Calculated properties

At the PET-OMat-S (machine-learned potential) level, SnIrHfLi (F-43m, cubic) shows a compression modulus of 144 GPa.
According to PET-OMAD-S (machine-learned potential), SnAuZr (P6_3mc, hexagonal) has a compression modulus of 111 GPa.
According to PET-OMat-S (machine-learned potential), Zn2Ir3 (R-3m, rhombohedral) has a compression modulus of 224 GPa.
According to PBEsol, ordered LiNbSe1.5S0.5 (P3m1, trigonal) has a compression modulus of 78 GPa.
At the PBEsol level, MoCu2Al (P4/mmm) shows a compression modulus of 182 GPa.
At the PET-OMat-S (machine-learned potential) level, B2 VMn shows a compression modulus of 222 GPa.
According to PET-OMat-S (machine-learned potential), HfZr2VN4 (Cm) has a compression modulus of 236 GPa.
According to MACE-MPA-0 (machine-learned potential), AlGa5Co6 (Cmmm, orthorhombic) has a compression modulus of 180 GPa.
According to r2SCAN, Sn2AlZnBa3 (Imm2, orthorhombic) has a compression modulus of 32 GPa.
According to optB88-vdW, As (Pm-3m) (remark: doubtful) has a compression modulus of 77 GPa. Measurements on As (R-3m) find a bulk modulus of 41.2 GPa (single crystal, single-crystal X-ray diffraction in helium at room temperature).
According to PBEsol, LaSnO (P4/nmm) has a compression modulus of 67 GPa.
According to MACE-MPA-0 (machine-learned potential), Ga2Zn3Ni3 (Pmmm, orthorhombic) has a compression modulus of 128 GPa.